Computed values

formula & symmetry & functional & V/N [A^3/atom] & experiment \\
\hline
Al₃₅Si₂Sb₃₅ & P31m, no. 157 & r²SCAN+rVV10 & 29 & - \\
Li₂TiO₃ (lithium metatitanate) & Immm, no. 71 & r²SCAN+U & 9 & Li2TiO3 (C2/c): volume 8.86 Å³/atom (diffraction) \\